DFT results

Nb2Se3 (space group P21/m), +3.6% biaxial strain in the (100) plane | GFN1-xTB (tight binding) | volume 19.0 Å³ per atom [observed: unstrained Nb2Se3 (P21/m): volume = 20.02 Å³/atom (diffraction)]
Fe5Co2 (space group C2/m), +3% uniaxial strain along [010], other dimensions held | PBEsol | net moment 2.30 μB per atom
triclinic FeMn₃Pt₃ (space group P1, No. 1) | HSE06 | computed band gap 0.00 eV
rutile tantalum dioxide, (110) in-plane biaxial strain of -3.6% | LDA | density of states within about 0.2 eV of the Fermi level 0.335 states/eV per atom
Sn4GeTe5 (space group I4), +3% biaxial strain in the (001) plane, other dimensions held | PBEsol | mean electron mass 0.13 electron masses
rhombohedral AlInS₃ (space group R3m, No. 160) | rev-vdW-DF2 | volume 21.6 Å³ per atom
Li2PbF6 (space group P321) | r²SCAN | lowest optical phonon at the zone centre (negative if imaginary) 45.70 cm⁻¹ | mean electronic relative permittivity 2.364 | long-wavelength refractive index (mean over directions) 1.538 | birefringence (extraordinary less ordinary index) -0.040
monoclinic Li₄Sc₃InTe₈ (space group C2/m, No. 12) | optB88-vdW | energy of formation -1.05 eV per atom
monoclinic ordered In₀.₇₅Ga₀.₂₅P₀.₂₅As₀.₇₅ (space group Cm, No. 8), (001) in-plane biaxial strain of +2% | BEEF-vdW | energy relative to the unstrained cell 5.804 meV/atom | mean in-plane stress, positive in tension 1.683 GPa
TiNiSi2 (space group Cmcm) | r²SCAN | density 4.990 g/cm³ | mean distance to the nearest neighbour 2.309 Å | lattice constant a 3.477 Å | lattice constant b 16.88 Å | lattice constant c 3.691 Å | mean distance from the Ti site to its 14 nearest neighbours 2.921 Å
Ag3InAl2Se6 (space group I-4), at 4 GPa | HSE06 | computed smallest direct gap 1.954 eV
monoclinic C₅H₄Br₂OS₂ (space group C2/c, No. 15) | HLE16 | hole mass (harmonic mean over directions) 1.722 m_e
Sn2Cd3S2Se3 (space group R3m), on the lattice of Sn2Ge3S2Se3 | r²SCAN | mean distance to the nearest neighbour 2.799 Å | mean distance from the Cd site to its 6 nearest neighbours 2.852 Å
2H-vanadium disulfide, +3.6% shear deformation between [11̄00] and [0001] | rev-vdW-DF2 | net moment 0.25 μB per atom
rhombohedral Pb₄SnSe₄Te (space group R3m, No. 160) | LAK (remark: doubtful: it includes the strain energy of another functional's geometry) | energy of formation -0.51 eV per atom
monoclinic HgAsP (space group C2, No. 5), uniaxial [010] strain of -3.6% | HSE06 | computed band gap 0.00 eV